Simulation summary

compound	space group	case	theory	remark	result	experimental value
BaSe2S	P-421m	(100) surface, 10.6 Å film	DFT (PBEsol)	-	calculated smallest direct gap 1.111 eV	-
BaAgSbSe₃	P2₁/m, no. 11	-	HLE17	-	calculated smallest direct gap 1.213 eV	-
lanthanum vanadate (LaVO₄)	I4₁/a, no. 88	-	r2SCAN meta-GGA	-	calculated smallest direct gap 3.604 eV	-
(100) ordered PbSe₀.₅Te₀.₅ surface	Pmn2₁, no. 31	slab thickness = 9.1 Å	DFT (PBEsol)	-	calculated smallest direct gap 0.872 eV	bulk PbSe0.5Te0.5 (alloy, Fm-3m): band gap 0.3 eV (300 K, optical gap)
(100) arsenopyrite-type rhodium diphosphide surface	-	slab thickness = 15.8 Å	HISS	-	calculated smallest direct gap 0.583 eV	-
(010) Hg₃STe₂ surface	Imm2, no. 44	slab thickness = 13.4 Å	r2SCAN meta-GGA	-	calculated smallest direct gap 0.401 eV	-
(110) Ra₂Si surface	Fm3̄m, no. 225	slab thickness = 11.4 Å	HSE06 hybrid DFT	-	calculated smallest direct gap 0.311 eV	-
CsTiO6I	P312	-	HSE06 hybrid DFT	-	calculated smallest direct gap 3.808 eV	-
(0001) SrAg₂S₂ surface	P3̄m1, no. 164	slab thickness = 20.7 Å	HISS+SOC	-	calculated smallest direct gap 2.203 eV	-
Sn₂PtS₆	C2/m, no. 12	sheet, 2-layer slab	HSE06+D3	-	calculated smallest direct gap 2.705 eV; hole mass (harmonic mean over directions) 0.536 m_e	-
Ag₂GeS₃	Imm2, no. 44	-	HSE06 hybrid DFT	-	calculated smallest direct gap 1.016 eV	Ag2GeS3 (Cmc21): smallest direct gap 2.13 eV (powder, UV-vis diffuse reflectance)
Ge2Si	P-3m1	(10-10) surface, 10.3 Å film, hydrogen-capped	HSE06 hybrid DFT	-	calculated smallest direct gap 1.700 eV	-
RbNaSe	P4/nmm	-	r2SCAN meta-GGA	-	calculated smallest direct gap 2.651 eV	-
Ag5F4Br	I4/m	(100) surface, 7.8 Å film	HSEsol	doubtful: the cells may differ in a second way, such as a distortion that only some of them made, so their differences needn't come from the stated change	calculated smallest direct gap 2.131 eV	-
Hf3S5Te	P31m	sheet, 2 layers	HSE06+D3	-	calculated smallest direct gap 2.109 eV	-
(112̄0) BaMg₂Zn₂Ge₂ surface	R3̄m, no. 166	slab thickness = 4.5 Å	HISS	-	calculated smallest direct gap 0.766 eV	-
(100) Sr₂CdAs₂ surface	Cmc2₁, no. 36	slab thickness = 4.4 Å	HSE06 hybrid DFT	-	calculated smallest direct gap 0.861 eV	-
MgAs₂	-	(001) film, t ≈ 8 Å, outermost As atoms replaced with Sb	DFT (PBEsol)	-	calculated smallest direct gap 1.032 eV	-
(112̄0) ordered Mg₀.₅Zn₀.₅S surface	P3m1, no. 156	slab thickness = 3.9 Å	HSE06 hybrid DFT	-	calculated smallest direct gap 4.456 eV	-
tin sesquiselenide (Sn₂Se₃)	Pnma, no. 62	(010) face, slab thickness = 4.0 Å	HSE03	-	calculated smallest direct gap 2.582 eV	-
YSc2N3	P21/m	(100) surface, 16.9 Å film	HSE06 hybrid DFT	-	calculated smallest direct gap 0.989 eV	-
In4AlAs5	I-4	-	N12-SX	-	calculated smallest direct gap 0.954 eV	-
SbAsTe₃	Pnma, no. 62	sheet, 3-layer slab	r2SCAN+D3(BJ)-ATM	-	calculated smallest direct gap 0.833 eV	-
(110) ordered GaP₀.₅Sb₀.₅ surface	I4̄2d, no. 122	slab thickness = 16.3 Å	HSE06 hybrid DFT	-	calculated smallest direct gap 1.745 eV	-